First-principles data

GaCu2BS4 [I-4]
functional: r²SCAN
V/N: 16 Å³ per atom

CrB-type AlHf
functional: GGA-PBEsol
V/N: 18 Å³ per atom

Cu2GeSe4 [I-42m]
functional: r²SCAN
V/N: 23 Å³ per atom

HfTiO4 [P2/c], no spin
functional: r2SCAN+U
V/N: 11 Å³ per atom

PdLaSb [P6_3/mmc]
functional: r²SCAN
V/N: 26 Å³ per atom

D03 Mg3La
functional: r²SCAN
V/N: 26 Å³ per atom
expt.: volume = 26.29 Å³/atom (diffraction)

Hg [Pm-3m]
functional: r²SCAN
V/N: 27 Å³ per atom
expt.: Hg (P21/c): volume = 45.13 Å³/atom (diffraction)

Nb4Bi5KO18 [Cm]
functional: r2SCAN+rVV10
V/N: 14 Å³ per atom

Ir6GaSc17O36 [P1]
functional: r2SCANh
V/N: 12 Å³ per atom

BeSiAsP [Cc]
functional: HSE
V/N: 18 Å³ per atom

AlTiAu2 [Fm-3m]
functional: r²SCAN
V/N: 17 Å³ per atom

MoTi15S32 [R-3m]
functional: r2SCANh
V/N: 20 Å³ per atom

SrMo2O11Se2 [P-1]
functional: HSE
V/N: 16 Å³ per atom
expt.: volume = 14.75 Å³/atom (200 K, diffraction)

CuZr3O [Cmcm]
functional: r²SCAN
V/N: 16 Å³ per atom

MgB2C2 [I4/mcm]
functional: HSE
V/N: 9 Å³ per atom

InZn2Sc2 [P4/mbm]
functional: r²SCAN
V/N: 19 Å³ per atom